First-principles data

r²SCAN predicts that Ni5CuSb2 (R3m) (R3m configuration, 25% heteroatomic pairs) has a density of states within about 0.4 eV of the Fermi level of 0.741 states/eV per atom and an energy relative to the R-3m order with 100% unlike pairs of 98.82 meV/atom. PET-OMAD-S+D3(BJ) (machine-learned potential) gives C5H5FIN (P21/m) (at 4.5 GPa) a volume of 10 Å³ per atom. LDA gives Y2Al3Si2 (C2/m) (remark: doubtful: it includes the strain energy of another functional's geometry) a formation energy of -0.6 eV per atom. HISS predicts that TaNbW6S12Se4 (Imm2) has a calculated band gap of 0.0 eV. r2SCAN0+SOC predicts that InScBrI3 (P1) has a calculated smallest direct gap of 3.855 eV. AK13 gives InGa5Te3Se3 (Cm) (external pressure of 1.5 GPa) a calculated smallest direct gap of 1.675 eV. In the lab, NbCo2Al (Fm-3m) at ambient pressure shows an ordered moment of 0.67 μB (for Co). HSE06 gives Heusler NbCo2Al (Fm-3m) (at 8 GPa) a density of states within about 0.2 eV of the Fermi level of 0.135 states/eV per atom, a spin polarisation near the Fermi level of 96.57 % and a largest spin moment on one atom of 1.310 μB. GFN1-xTB (tight binding) predicts that PbGeSi4N8 (Pm) has a shear modulus (Hill average) of 58.89 GPa, a Young's modulus (Hill average) of 154.6 GPa, a Poisson's ratio (Hill average) of 0.312, a longitudinal speed of sound in a polycrystal of 6.736 km/s and a transverse speed of sound in a polycrystal of 3.520 km/s. PET-OMat-S (machine-learned potential) predicts that SrPdTl (P-62m) has a lowest optical phonon at the zone centre (negative if imaginary) of 53.35 cm⁻¹. LDA predicts that CsMg3ZnPAs2 (Pmm2) (biaxially strained by -1% in the (010) plane) has a calculated smallest direct gap of 0.954 eV. LDA gives Sr2SbTaO6 (R-3) (external pressure of 6 GPa) a calculated smallest direct gap of 1.376 eV. HSE06 gives GaBN2 (Aem2) (external pressure of 4 GPa) a calculated band gap of 3.5 eV.